DFT results

[PBEsol] cubic MgPdTe in F-43m, no. 216: volume = 21.2 Å³ per atom
[HSE06+D3(BJ)] monoclinic GeSnS2Se2 in Cm, no. 8: volume = 21.7 Å³ per atom
[r2SCAN] tetragonal CsRbK2S2 in P4mm, no. 99: highest zone-centre vibration of the computed cell = 192.8 cm⁻¹
[LDA] tetragonal Al2BP3 in I-4m2, no. 119, shear strain of +2.25% between the [001] and [110] directions: energy relative to the unstrained cell = 1.897 meV/atom, shear stress = 1.586 GPa
[PBEsol] K2Cd2OSe2 in C2/m, +3% biaxial strain in the (010) plane (remark: without LO-TO splitting): highest zone-center phonon = 533 cm⁻¹
[PET-OMat-S (machine-learned potential)] tetragonal YVO4 in I41/amd, no. 141: mean lattice thermal conductivity at 300 K = 7.013 W/(m K), lattice thermal conductivity across the c axis at 300 K = 5.862 W/(m K), lattice thermal conductivity along the c axis at 300 K = 9.317 W/(m K), mean lattice thermal conductivity at 300 K with a single isotope of each element = 7.025 W/(m K); vs experimental value: thermal conductivity 8.9 W/(m K) (in the basal plane, 295 K, quasi-one-dimensional flash method), thermal conductivity 12.1 W/(m K) (along c, 295 K, quasi-one-dimensional flash method)
[r²SCAN-L] cubic ZrNiCuZn in F-43m, no. 216: density of states within about 0.2 eV of the Fermi level = 0.799 states/eV per atom, mean Fermi velocity = 3.444 10⁵ m/s
[BEEF-vdW] tetragonal GeS2 in I-42d, no. 122, under 2 GPa pressure: calculated band gap = 2.41 eV; vs experimental value: GeS2 (amorphous) at ambient pressure: optical gap 3.15 eV
[HSE06] cubic Cu3SbTe4 in P-43m, no. 215: volume = 28.1 Å³ per atom
[PET-OMat-S (machine-learned potential)] orthorhombic TiIrSi2 in Pmc21, no. 26: lowest optical phonon at the zone centre (negative if imaginary) = 67.47 cm⁻¹
[HSE06] MgPt2Cd in I4/mmm: volume = 16.3 Å³ per atom
[HSE06] A15 V3Au, +2.4% biaxial strain in (001), no Poisson relaxation (remark: doubtful: the average over energy may be far from the value at the Fermi level itself, and can even change the other way): density of states within about 0.2 eV of the Fermi level = 0.781 states/eV per atom